Compound & Symmetry & Case & Theory & Remark & Result & observed \\
\hline
magnesium selenide (MgSe) & Cmc2$_1$ & - & r2SCAN & - & average volume per atom 26.2 Å³/atom & - \\
CoSi & Pnma & - & PBEsol+DMFT & - & highest long-lived on-site d-electron moment in the paramagnetic (PM) phase 0.190 μ_B; largest instantaneous d-electron local moment 1.337 μ_B; ratio of the quasiparticle effective mass to the band mass 1.435 & - \\
Mg$_2$Hg$_3$STe$_4$ & R3m & - & r2SCAN & - & average volume per atom 32.8 Å³/atom & - \\
ZrNi$_5$ & Cmmm & uniaxial strain ∥ [010]: +1.6% & r2SCAN & - & DOS near E$_F$ (about ±0.2 eV) 1.003 states/eV per atom; strain-induced change in total energy 1.336 meV per atom; stress along the uniaxial loading direction (positive for tension) 1.985 GPa & - \\
Ag$_5$Cu$_3$ & P4/mmm & uniaxial strain ∥ [110]: -1.5% & EAM (force field) & - & strain-induced change in total energy 0.470 meV per atom; stress along the uniaxial loading direction (positive for tension) -0.645 GPa & - \\
NaIn$_3$As$_2$Te$_2$ & P$\bar{4}$m2 & - & HSE06 & - & calculated E$_g$ (direct) 0.949 eV & - \\
scheelite-type BaMoO4 & I41/a & -1.5% biaxial strain in the (001) plane & vdW-DF3-opt1 & - & average volume per atom 16.1 Å³/atom & unstrained BaMoO4 (I41/a): volume = 16.67 Å³/atom (298 K, diffraction) \\
HfZrO4 & P-4m2 & at 10 GPa & vdW-DF3-opt2 & - & average volume per atom 10.7 Å³/atom & - \\
LiCrSe2 & R3m & - & r2SCAN+rVV10 & - & ΔH$_f$ -1.07 eV per atom & - \\
boron monoselenide (BSe) & P$\bar{3}$m1 & - & LDA & doubtful: it includes the strain energy of another functional's geometry & energy difference ΔE with respect to the R$\bar{3}$m phase 3.68 meV per atom & - \\
CaRhNiGa$_2$ & I$\bar{4}$m2 & - & HSE06 & - & calculated band gap E$_g$ 0.00 eV & - \\
LaRh$_2$B$_2$N & I4/mmm & - & PBEsol & - & ab-plane ρ × λ 20.97 10⁻¹⁶ Ω m²; c-axis resistivity–mean free path product 17.59 10⁻¹⁶ Ω m²; polycrystalline Poisson's ratio ν (Hill average) 0.321; longitudinal sound velocity v$_l$ (polycrystalline) 6.263 km s⁻¹; polycrystalline shear wave velocity 3.219 km s⁻¹; θ$_D$^el 464.6 K & - \\
Zn$_2$Ga$_2$Sn$_2$Sb$_5$P & C2 & - & PET-OMat-S (machine-learned potential) & - & average volume per atom 30.3 Å³/atom & - \\
Sc$_5$AlN$_6$ & Pmmm & - & PBEsol & without LO-TO splitting & top zone-centre optical mode 688 cm^-1 & - \\
Ti$_3$Ge & Cmcm & - & PBEsol & - & average volume per atom 15.5 Å³/atom & - \\
RuAuO$_3$ & Pmmm & - & MACE-MPA-0 (machine-learned potential) & doubtful: it relaxed to a cell whose proportions differ from the given one's by over 8% & ΔH$_f$ -0.67 eV per atom & - \\
scandium aluminate (ScAlO$_3$) & P2$_1$/m & +3% biaxial strain parallel to (100), zero out-of-plane strain & PBEsol & - & low-frequency dielectric constant 12.3 & - \\
Ta$_3$Pt$_2$ & Fmmm & - & PET-OMat-S (machine-learned potential) & - & highest zone-center phonon frequency of the computed cell 175.5 cm^-1 & - \\
Na$_2$LaScSeS$_3$ & Pm & (010)-plane biaxial strain: +2% & PET-OMat-S (machine-learned potential) & - & strain-induced change in total energy 4.873 meV per atom; mean biaxial stress (tension positive) 1.598 GPa & - \\
Sc$_3$WRu$_4$ & P4/mmm & - & LDA & - & DOS near E$_F$ (about ±0.2 eV) 0.446 states/eV per atom & - \\
Ru$_2$Ni$_3$Ag & P4/mmm & - & MACE-MPA-0 (machine-learned potential) & without LO-TO splitting & top zone-centre optical mode 213 cm^-1 & - \\
Li$_2$MgZnAs$_2$ & P$\bar{4}$m2 & - & PET-OMat-S (machine-learned potential) & - & G$_{VRH}$ 40.31 GPa; E$_{VRH}$ 95.91 GPa; stiffness matrix element C11 107.0 GPa; stiffness matrix element C12 22.77 GPa; stiffness matrix element C13 25.93 GPa; stiffness matrix element C33 100.6 GPa & - \\
ScNbMoGa & P4mm & (110)-plane biaxial strain: +1% & PBEsol & without LO-TO splitting & top zone-centre optical mode 263 cm^-1 & - \\
SnSiO4 & C2221 & - & PET-OMAD-S (machine-learned potential) & - & G$_{VRH}$ 15.66 GPa; E$_{VRH}$ 30.03 GPa; polycrystalline Poisson's ratio ν (Hill average) -0.041; longitudinal sound velocity v$_l$ (polycrystalline) 2.880 km s⁻¹; polycrystalline shear wave velocity 2.077 km s⁻¹; θ$_D$^el 264.9 K & - \\